When ZnAl2O4 spinel ([001] axis strained uniaxially by -2.4%) is calculated with MACE-MPA-0 (machine-learned potential), the volume is 9.7 Å³/atom. Measurements on unstrained ZnAl2O4 (Fd-3m) find a volume of 9.44 Å³/atom (diffraction).
We ran DFT (r2SCAN) on Hg2ZnSeTe2 (Imm2) and found that its theoretical band gap is 0.00 eV.
When TiWCN (R3m) is calculated with DFT (r2SCAN), the density of states within about 0.2 eV of the Fermi level is 0.320 states/eV per atom and the mean Fermi velocity is 6.408 10⁵ m/s.
We ran DFT-LDA on orthorhombic MgZnO2 (Cmmm) and found that its theoretical smallest direct gap is 1.847 eV. In the lab, MgZnO2 (alloy, P63mc) shows a band gap of 4.5 eV (film).
We ran DFT (r2SCAN) on monoclinic GeSi2O6 (C2) ([100] axis strained uniaxially by +2.4%) and found that its electron effective mass is 0.54 m_e.
We ran PET-OMAD-S (machine-learned potential) on hexagonal Y2InGaO6 (P-6m2) and found that its volume is 13.2 Å³/atom.
When tetragonal Ba2CaCl6 (I4/mmm) is calculated with DFT (PBE), the lattice constant a is 5.259 Å, the lattice constant c is 20.04 Å, the density is 3.161 g/cm³ and the mean distance to the nearest neighbour is 2.871 Å.
We ran vdW-DF2 on Cu and found that its bulk modulus is 105 GPa. As measured, it has a bulk modulus of 140 GPa (cold-drawn).
When TiSnS4 (P-3m1) is calculated with DFT-LDA, the volume is 19.5 Å³/atom.
When tetragonal Ti2BiAlO6 (P4/mmm) (pressure: 10 GPa) is calculated with SCAN, the density of states within about 0.2 eV of the Fermi level is 0.084 states/eV per atom.
We ran DFT (PBEsol) on tetragonal MnFePtCo (P4mm) (-4.5% [001] uniaxial strain, lateral dimensions fixed) and found that its density of states within about 0.2 eV of the Fermi level is 0.820 states/eV per atom and its largest spin moment on one atom is 3.317 μB.
When In2B (Pnnm) is calculated with DFT (PBE), the density is 6.772 g/cm³, the mean distance to the nearest neighbour is 2.445 Å, the lattice constant a is 5.246 Å, the lattice constant b is 5.934 Å, the lattice constant c is 3.787 Å and the mean distance from the In site to its 3 nearest neighbours is 2.473 Å.